Cr₂Ir₂CoNi (Pm), 1/1 superlattice; DFT-r2SCAN; Ni–neighbour distance averaged over the 12 closest atoms: 2.557 angstrom; Co–neighbour distance averaged over the 12 closest atoms: 2.556 angstrom
CoNiPdInSb (Pmm2), 1/1 superlattice; DFT-PBEsol; ΔEf: -0.18 eV/atom
A-type lutetium sesquioxide (P-3m1); HSE06+BSE; refractive index at λ = 589 nm from the Bethe–Salpeter equation: 2.138; vs measured: Lu2O3 (Ia-3): refractive index 1.93 (ceramic, at 532 nm)
Mg₂Cd₂Hg₂S₄TeSe (Cm), 2/2 superlattice; DFT-r2SCAN; me*: 0.14 mₑ
Zr2Al (Cmcm); DFT-r2SCAN; V/N: 20.7 Å³/atom
LiNbO3-type ZnGeO3 (R3c); DFT-r2SCAN; ΔEf: -1.73 eV/atom
MnCu₄ZnIn₂ (P4/mmm); HISS; calculated energy band gap: 0.00 eV
AgGaSeS (Pmm2), 1/1 superlattice; DFT-PBEsol; compression modulus: 66 GPa
Ti₂AgAu (Pmm2), 3/3 superlattice; EAM (force field); V/N: 17.8 Å³/atom
LaNiCu₂ (R3m); DFT-PBEsol; V/N: 17.4 Å³/atom
ordered Mg₀.₅Zn₀.₅S₀.₅Se₀.₂₅Te₀.₂₅ (Pm), 2/2 superlattice; AM05; V/N: 24.6 Å³/atom
fergusonite YNbO4 (C2/c); DFT-PBEsol; calculated energy band gap: 3.55 eV; vs measured: band gap 4.1 eV (powder, absorption edge and luminescence excitation)